DFT results

We ran DFT (r2SCAN) on FrKI2 (R-3m, No. 166) (remark: without LO-TO splitting) and found that its highest optical phonon frequency at Γ is 104 cm^-1. When rock-salt titanium mononitride (Fm-3m, No. 225) is calculated with DFT (r2SCAN) (remark: without LO-TO splitting), the highest optical phonon frequency at Γ is 520 cm^-1. When manganese phosphide (MnP) (Cmcm, No. 63) is calculated with hybrid DFT (HSE06) (remark: without LO-TO splitting), the highest optical phonon frequency at Γ is 531 cm^-1. We ran rVV10 on ZnSc2GeO6 (P-3m1, No. 164) (remark: without LO-TO splitting) and found that its highest optical phonon frequency at Γ is 674 cm^-1. When ordered Ta0.5Nb1.5Se (P4mm, No. 99) is calculated with r²SCAN+D3(BJ) (remark: without LO-TO splitting), the highest optical phonon frequency at Γ is 256 cm^-1. When SrNbOsGa (F-43m, No. 216) is calculated with DFT-LDA (remark: without LO-TO splitting), the highest optical phonon frequency at Γ is 219 cm^-1. We ran hybrid DFT (HSE06) on lead(IV) oxide (PbO2) (I4/m, No. 87) (-4.5% uniaxial deformation along [110]) (remark: without LO-TO splitting) and found that its highest optical phonon frequency at Γ is 662 cm^-1. In experiments on unstrained PbO2 (P42/mnm), the highest zone-centre phonon is 653 cm⁻¹ (Raman). We ran hybrid DFT (HSE06) on Cs3TlF4 (R3m, No. 160) (remark: without LO-TO splitting) and found that its highest optical phonon frequency at Γ is 201 cm^-1. When PbHg3S2Te2 (R3m, No. 160) is calculated with DFT (PBEsol) (remark: doubtful: differences from other cells or methods may come from unequal k-meshes, smearings or other settings; without LO-TO splitting), the highest optical phonon frequency at Γ is 234 cm^-1. We ran r²SCAN+D3(BJ) on MoW2N6 (C222) (at 1.5 GPa) (remark: without LO-TO splitting) and found that its highest optical phonon frequency at Γ is 1213 cm^-1. When GaAl3N3P (Cm, No. 8) (ε_biax = -3% in the (010) plane) is calculated with DFT (PBEsol) (remark: without LO-TO splitting), the highest optical phonon frequency at Γ is 676 cm^-1. We ran SevenNet-0 (machine-learned potential) on MgCdMn4Te6 (P3m1) (on the lattice of MgCdZn4Te6) (remark: without LO-TO splitting) and found that its highest optical phonon frequency at Γ is 261 cm^-1. We ran N12 on MgTi2W (P4/mmm, No. 123) (remark: doubtful: the result may have an error that comes from the set-up or the analysis; without LO-TO splitting) and found that its highest optical phonon frequency at Γ is 364 cm^-1. When SnClBr3 (Cc, No. 9) is calculated with r²SCAN+D3(BJ) (remark: without LO-TO splitting), the highest optical phonon frequency at Γ is 346 cm^-1. When Sn2HfO4 (P42/mbc) is calculated with DFT (r2SCAN) (remark: without LO-TO splitting), the highest optical phonon frequency at Γ is 661 cm^-1. We ran hybrid DFT (HSE06) on silver tetrathiophosphate (Ag3PS4) (Pmn21, No. 31) (ε_biax = +0.5% in the (001) plane) (remark: without LO-TO splitting) and found that its highest optical phonon frequency at Γ is 548 cm^-1. We ran DFT (PBEsol) on In3Ga2As2P3 (R3m) (remark: without LO-TO splitting) and found that its highest optical phonon frequency at Γ is 351 cm^-1. When Ba2HfPdO6 (Fm-3m) is calculated with BEEF-vdW (remark: without LO-TO splitting), the highest optical phonon frequency at Γ is 715 cm^-1. When NbRhAl2 (P4/mmm) is calculated with DFT (PBEsol) (remark: without LO-TO splitting), the highest optical phonon frequency at Γ is 379 cm^-1. We ran hybrid DFT (HSE06) on Zn3Y (Pm-3m, No. 221) (remark: without LO-TO splitting) and found that its highest optical phonon frequency at Γ is 184 cm^-1. When Ni2S (Cmcm, No. 63) is calculated with rVV10 (remark: without LO-TO splitting), the highest optical phonon frequency at Γ is 343 cm^-1. We ran DFT (PBEsol) on magnesium cyanamide (MgCN2) (R-3m, No. 166) (remark: without LO-TO splitting) and found that its highest optical phonon frequency at Γ is 2145 cm^-1. When CaAuGa6 (P4/mmm) is calculated with DFT (PBEsol) (remark: without LO-TO splitting), the highest optical phonon frequency at Γ is 248 cm^-1. We ran MACE-MPA-0 (machine-learned potential) on ordered PdIn0.5Al0.5 (P4/mmm, No. 123) (remark: without LO-TO splitting) and found that its highest optical phonon frequency at Γ is 262 cm^-1. When KYTe2 (P-3m1, No. 164) is calculated with DFT (r2SCAN) (remark: without LO-TO splitting), the highest optical phonon frequency at Γ is 191 cm^-1. When Ba2HgO3 (R-3m, No. 166) is calculated with DFT (PBEsol) (remark: without LO-TO splitting), the highest optical phonon frequency at Γ is 651 cm^-1. When Y2ScInN4 (Cmmm, No. 65) is calculated with DFT (PBEsol) (remark: without LO-TO splitting), the highest optical phonon frequency at Γ is 616 cm^-1. We ran DFT (PBEsol) on yavapaiite-type SrGeP2O8 (C2/m, No. 12) (-1% uniaxial deformation along [010]) (remark: without LO-TO splitting) and found that its highest optical phonon frequency at Γ is 1182 cm^-1. When SrMoF6 (I4/m, No. 87) (-2% uniaxial deformation along [110]) is calculated with DFT (PBEsol) (remark: without LO-TO splitting), the highest optical phonon frequency at Γ is 634 cm^-1. When ordered Ge0.25Si0.75 (P-6m2, No. 187) (constrained to the SnSi3 lattice) is calculated with DFT (r2SCAN) (remark: without LO-TO splitting), the highest optical phonon frequency at Γ is 440 cm^-1. In experiments on Ge0.25Si0.75 (diamond-type random alloy, Fd-3m), the highest zone-centre phonon is 502 cm⁻¹ (film, 300 K, Raman scattering). When BeZn2CdSe4 (P-42m, No. 111) (constrained to the BeZn2CdS4 lattice) is calculated with DFT (r2SCAN) (remark: without LO-TO splitting), the highest optical phonon frequency at Γ is 566 cm^-1. When Pt3Se8 (R-3, No. 148) is calculated with hybrid DFT (HSE06) (remark: without LO-TO splitting), the highest optical phonon frequency at Γ is 229 cm^-1.